Q: What does vdW-DF-C09 give for YScO4 (Cm, no. 8) (at 3 GPa)?
A: The volume is 11.4 Å³ per atom.

Q: What does r2SCAN give for HfNiCuIn (F-43m, no. 216) (-1% biaxial strain in the (001) plane) (remark: without LO-TO splitting)?
A: The highest zone-center phonon frequency is 186 cm⁻¹.

Task: estimate the LDA result for Hg2GeSiAs4 (I-42m) (remark: without LO-TO splitting).
Answer: highest zone-center phonon frequency 364 cm⁻¹

Task: estimate the WC result for calcite-type MgCO3 (-1.5% biaxial strain in the (0001) plane).
Answer: mean electron effective mass 1.20 electron masses

When Pd3Sn (Pm-3m) is measured, the volume is 15.71 Å³/atom (diffraction).
Q: What does r2SCAN give for Cu3Au-type Pd3Sn?
A: The volume is 16.0 Å³ per atom.

Q: What does HSE06 give for MnCu2Al3 (Cmmm) (remark: doubtful: it relaxed to a cell whose proportions differ from the given one's by over 8%)?
A: The volume is 14.0 Å³ per atom.

Task: estimate the SevenNet-0 (machine-learned potential) result for Ti3NbC4 (R-3m, no. 166).
Answer: bulk modulus 269 GPa

Q: What does PET-MAD-S 1.6 (machine-learned potential) give for SrPdF6 (Fm-3m) (+2% biaxial strain in the (001) plane) (remark: without LO-TO splitting)?
A: The highest zone-center phonon frequency is 598 cm⁻¹.